Within GGA-PBEsol, CrVO4-type PVO4 in #63 (-1.5% (001) biaxial strain) is found to have a magnetic moment of 0.3 μB/atom. Within GGA-PBEsol, MoNb2N3 in P-3m1 (remark: doubtful: it includes the strain energy of another functional's geometry) is found to have a formation energy from the elements of -0.9 eV/atom. Within PBE0@PBE, tetragonal SnHfTe4 in #82 (+1.2% (001) biaxial strain) is found to have a computed band gap of 1.6 eV. Within r²SCAN, tetragonal HgRb2F4 in #139 (at p = 0.5 GPa) is found to have a cell volume per atom of 20 Å³/atom. A two-dimensional structure of LiBr (lithium bromide) (under an in-plane biaxial strain of +1.6%) was studied in GGA-PBEsol, where its ΔE vs. the undeformed cell equals 1.833 meV per atom and its average in-plane stress σ2D (+ tensile, − compressive) equals 0.466 N/m. Within DFT-LDA, trigonal Ge2VSbTe5 in #156 is found to have a density of states within about 0.2 eV of the Fermi energy of 0.449 states/eV per atom, a spin polarization near the Fermi level of 91.28 % and a highest spin magnetic moment among all atomic sites of 2.608 μ_B. rhombohedral AlFeBi2O6 in #146 was studied in LDA+U, where its directionally averaged hole effective mass (harmonic mean) equals 1.861 m_e and its highest spin magnetic moment among all atomic sites equals 4.196 μ_B. Within GGA-PBE, tetragonal VZrSr2O6 in #123 (+4.5% (001) biaxial strain) is found to have a magnetic moment of 0.1 μB/atom. Within GGA-PBEsol, monoclinic Ti2NbMoO8 in #12 (at p = 4 GPa) is found to have a longest Mo bond length in the first coordination shell of 2.019 Å and a volume change of -1.664 %. MoO3-II in P21/m (+1.6% uniaxial strain along [010]) was studied in r²SCAN+rVV10, where its lowest optical phonon frequency at Γ (imaginary shown as negative) equals 101.3 cm-1. rhombohedral ordered In0.6Al0.4P in #160 (-1.2% (0001) biaxial strain) was studied in MACE-MPA-0 (machine-learned potential), where its cell volume per atom equals 24 Å³/atom. Within GGA-PBE, monoclinic PtZrSb2Cl2 in #10 is found to have a density ρ of 6.346 g cm⁻³, a ⟨dNN⟩ of 2.600 Å, a lattice parameter along the a axis of 6.362 Å, a length of lattice vector b of 3.972 Å, a c of 6.895 Å and a conventional unit cell angle β of 115.6 degrees. cubic indium(III) nitride (-2% [111] uniaxial strain) was studied in DFT-LDA, where its cell volume per atom equals 15 Å³/atom. Experimentally, unstrained InN (P63mc) has a volume of 15.39 Å³/atom (diffraction). orthorhombic K2GeAs2 in #72 was studied in MACE-MPA-0 (machine-learned potential), where its cell volume per atom equals 31 Å³/atom. Experiment gives it a volume of 30.58 Å³/atom (diffraction). Within r²SCAN, orthorhombic VTiO4 in #47 (-1.5% (001) biaxial strain) is found to have a density of states within about 0.4 eV of the Fermi energy of 0.302 states/eV per atom, a spin polarization near the Fermi level of 99.43 % and a highest spin magnetic moment among all atomic sites of 1.115 μ_B. cubic ordered Sn0.5Si0.5O2 in #216 was studied in RPBE (remark: doubtful), where its directionally averaged hole effective mass (harmonic mean) equals 2.562 m_e.